DFT results

BaTe3 (space group P-421m, tetragonal), +1.2% uniaxial strain parallel to [100] | PET-OMat-S (machine-learned potential) | volume per atom 35.9 Å3/atom
Cu2Cd3P10 (space group R3m), -1% uniaxial strain along [1-100] | DFT-PBEsol | volume per atom 18.8 Å3/atom
WNbAs2P2 (space group Cm, monoclinic), +1.5% uniaxial strain parallel to [001] | DFT (r2SCAN) | volume per atom 16.7 Å3/atom
Sn2PbS3 (space group P-3m1) | DFT-PBEsol | volume per atom 24.3 Å3/atom
beta-TeO3, P = 15 GPa | DFT-PBE | volume per atom 10.7 Å3/atom [measured: TeO3 (R-3c) at ambient pressure: volume 11.27 Å³/atom (diffraction)]
ZnCaC2O6 (space group R-3, rhombohedral) | DFT (r2SCAN) | volume per atom 10.8 Å3/atom
cuprite Cu2O, +1.5% uniaxial strain parallel to [001] | rigid-ion Morse (force field) | volume per atom 13.0 Å3/atom [measured: unstrained Cu2O (Pn-3m): volume 12.97 Å³/atom (diffraction)]
Nb2CN (space group Imma, orthorhombic) | PET-OMat-S (machine-learned potential) | volume per atom 11.3 Å3/atom
NiCoHfSi2 (space group I-4m2, tetragonal), (001) plane strained biaxially by -2.4% | DFT (r2SCAN) | volume per atom 12.8 Å3/atom
HfGeN2 (space group P4/nmm, tetragonal) | DFT-PBE | volume per atom 13.5 Å3/atom
WZrC2 (space group P-6m2, hexagonal), (0001) plane strained biaxially by +1.2% | DFT-PBEsol | volume per atom 11.7 Å3/atom
BiLiI4 (space group Imma, orthorhombic), (001) plane strained biaxially by -0.5% | PET-OMat-S (machine-learned potential) | volume per atom 40.6 Å3/atom
TlWK2F6 (space group Fm-3m, cubic) | rev-vdW-DF2 | volume per atom 20.5 Å3/atom
ZnPbTe2 (space group P3m1, trigonal) | DFT (LDA) | volume per atom 27.4 Å3/atom
Ni13Y3B2 (space group P6/mmm, hexagonal), P = 1.5 GPa | DFT-PBEsol | volume per atom 12.2 Å3/atom
GeSi5N8 (space group R-3m, rhombohedral) | DFT-PBEsol | volume per atom 8.6 Å3/atom